Computed values

Crystal, Symmetry, Functional, Remark, Formation energy [eV per atom], expt.
intermetallic YPt2Sn2, I4/mmm, PBEsol, -, -0.6, -
BaO6Br2, C2/c, r2SCAN, -, -0.8, formation enthalpy = -752.7 kJ/mol (compiled standard thermochemical table)
Eu2HgSeTe2, I4/mmm, HSE06, doubtful: it relaxed to a cell whose proportions differ from the given one's by over 8%, -1.3, -
LaTlSeTe, P-6m2, PBEsol, -, -1.2, -